Simulation summary

According to DFT (LDA), Hf3TiB8 (P6/mmm) has an average volume per atom of 9.2 Å³ per atom.
According to PET-OMAD-S (machine-learned potential), BaMg2Si2 (I4/mmm) has an average volume per atom of 23.2 Å³ per atom. In experiments on it, the volume is 23.98 Å³/atom (diffraction).
At the PET-OMat-S (machine-learned potential) level, BeHgS2 (R3m) (+1.2% uniaxial strain along [0001]) shows an average volume per atom of 20.1 Å³ per atom.
At the DFT (PBEsol) level, ordered Si0.5Ge0.5 (R-3m, rhombohedral) shows an elastic-constant Debye temperature T_D of 450.3 K.
At the PET-MAD-S 1.6 (machine-learned potential) level, ordered Sc0.5Al0.5N (P4/mmm, tetragonal) (uniaxially strained by +3.6% along [110]) shows an average volume per atom of 10.2 Å³ per atom.
At the DFT (PBEsol) level, Ru3TaTi2 (P4/mmm, tetragonal) shows a polycrystalline shear modulus in the Voigt-Reuss-Hill approximation of 101.2 GPa, an E_VRH of 266.8 GPa, a C11 of 394.6 GPa, a C12 of 146.6 GPa, a C13 of 183.0 GPa and a C33 of 389.7 GPa.
According to DFT (PBEsol), AlGa2P2N (I-4m2, tetragonal) has an average volume per atom of 17.0 Å³ per atom.
At the revPBE level, ilmenite-type SnMgO3 (remark: doubtful) shows a hole effective mass (harmonic mean over directions) of 1.914 m₀.
According to DFT (PBEsol), TiSi2 (Fm-3m, cubic) has an average volume per atom of 17.0 Å³ per atom. Measurements on TiSi2 (Fddd) find a volume of 14.14 Å³/atom (diffraction).
At the PBE+D3(BJ) level, ordered In0.5Ga0.5N (R-3m, rhombohedral) ((0001) biaxial strain, ε = -3%) shows a calculated smallest direct gap of 0.774 eV. Experimentally, In0.5Ga0.5N (alloy, wurtzite, P63mc) has a band gap of 1.75 eV (film, 295 K, optical absorption).
According to DFT (PBE), Ru2TaTi (P-6m2, hexagonal) has an average volume per atom of 15.6 Å³ per atom.
According to DFT (PBEsol), PtHfSi (Pnma, orthorhombic) has an average volume per atom of 15.7 Å³ per atom. Experiment gives it a volume of 15.91 Å³/atom (diffraction).
At the DFT (PBEsol) level, Ga2Y (P6/mmm, hexagonal) (remark: without LO-TO splitting) shows a highest optical phonon frequency at Γ of 275 1/cm.
At the GW (G0W0@PBEsol) level, B1 LiF (uniaxially strained by +3% along [001], zero transverse strain) shows a calculated electronic band gap of 13.20 eV. Measurements on unstrained LiF (rock salt, Fm-3m) find a band gap of 13.7 eV (mostly low-temperature values).
According to DFT (r2SCAN), AlAg2Ti (P4mm, tetragonal) has a bulk modulus B_0 of 114 GPa.
At the PBE0@PBE level, AlIn2As3 (I-4m2, tetragonal) shows a calculated electronic band gap of 1.59 eV.
According to PET-MAD-S 1.6 (machine-learned potential), ordered Cd0.5Mg0.5S (P3m1, trigonal) has an average volume per atom of 24.0 Å³ per atom.
According to DFT (PBEsol), Al2GaP3 (I-4m2, tetragonal) (remark: doubtful) has a m_e* of 0.33 m₀.
According to DFT (r2SCAN), Nb2VCN2 (I4/mmm, tetragonal) has a ρλ along the c-axis of 89.49 10⁻¹⁶ Ω m².
At the DFT (PBEsol) level, LuLa3S4 (Pm-3m, cubic) shows a volumetric mass density of 6.447 g/cc, a mean NN distance of 2.851 angstrom, an a of 5.702 angstrom, a mean separation ⟨d⟩ between lanthanum and its 6 closest neighbors of 2.851 angstrom and a mean separation ⟨d⟩ between lutetium and its 6 closest neighbors of 2.851 angstrom.
At the SevenNet-l3i5 (machine-learned potential) level, Heusler AlCu2Zr (Fm-3m, cubic) shows a bulk modulus B_0 of 134 GPa.
According to DFT (PBE), TiCs2Cl6 (Fm-3m, cubic) has a calculated smallest direct gap of 2.275 eV.
According to PET-MAD-S 1.6 (machine-learned potential), zinc-blende InP (F-43m, cubic) ((001) biaxial strain, ε = +0.75%) has a mean phonon thermal conductivity κ_ph at a temperature of 300 K of 74.58 W m-1 K-1, a κ_ph(300 K) perpendicular to the c axis of 75.02 W m-1 K-1, a lattice thermal conductivity parallel to c (300 K) of 73.70 W m-1 K-1 and a Tr(κ_L)/3 at room temperature with zero isotopic mass variance of 75.30 W m-1 K-1. When unstrained InP (cubic, F-43m) is measured, the thermal conductivity is 68 W/(m K) (300 K) and the thermal conductivity is 70 W/(m K). When unstrained InP (zincblende, F-43m) is measured, the thermal conductivity is 70 W/(m K) (298 K).
At the DFT (PBEsol) level, Ca3NSb (Pm-3m, cubic) (uniaxially strained by +3.6% along [001], zero transverse strain) shows a strain energy per atom of 10.71 meV atom⁻¹ and a uniaxial normal stress (compression negative) of 4.144 GPa.